According to PBE, MnZn in Pm3̄m (remark: not the ground state; doubtful) has a spin polarisation in the vicinity of the Fermi level of -32.82 %. At the PET-OMat-S (machine-learned potential) level, In₄Al₂As₃Sb₃ in Cm shows a mean atomic volume of 31 Å³/atom. According to PBE, CdMn₂SnO₆ in R3 has a mean atomic volume of 12 Å³/atom. At the PBEsol level, ZrVN2 in P4/mmm shows a DOS near E_F (about ±0.2 eV) of 0.737 states/eV per atom, a mean Fermi speed of 4.191 10⁵ m/s, a spin polarisation in the vicinity of the Fermi level of 34.25 % and a maximum atom-resolved spin moment of 0.756 Bohr magnetons. At the HSE06@PBE level, InGa₃Se₃S in P3m1 (under biaxial strain of -1.6% in the (0001) plane) shows a calculated minimum direct band gap of 1.796 eV. At the r2SCAN level, KAu3S2 in C2/m (+1.5% uniaxial strain along [001]) shows a mean atomic volume of 26 Å³/atom. At the PBE+D3(BJ) level, VSn₂S₃Se₃ in P3m1 shows a DOS near E_F (about ±0.2 eV) of 0.359 states/eV per atom, a spin polarisation in the vicinity of the Fermi level of 77.65 % and a maximum atom-resolved spin moment of 1.185 Bohr magnetons. At the PBE level, InAlSb₂ in R3m (pressure: 2 GPa) shows a lattice parameter a of 4.481 Å, a c of 21.97 Å, a ρ of 5.025 g/cm³, an average nearest-neighbor distance of 2.702 Å, a shortest center-to-vertex distance in the Sb coordination polyhedron of 2.657 Å and a longest center-to-vertex distance in the Sb coordination polyhedron of 2.825 Å. At the LDA level, Heusler TiCo₂Sn in Fm3̄m shows a formation energy from the elements of -0.4 eV per atom. Measurements on TiCo2Sn (Fm-3m) find a formation enthalpy of -154 kJ/mol (powder, 298 K, high-temperature direct synthesis calorimetry). At the HSE06@PBE level, W₃MoSe₈ in P6̄m2 shows a calculated band gap of 1.2 eV. According to PET-OMAD-S (machine-learned potential), HfZrSnO₆ in P3m1 (pressure: 15 GPa) has a mean atomic volume of 10 Å³/atom. At the SevenNet-0 (machine-learned potential) level, HfZrSnSe₆ in P3m1 (remark: without LO-TO splitting) shows a top zone-centre optical mode of 165 1/cm.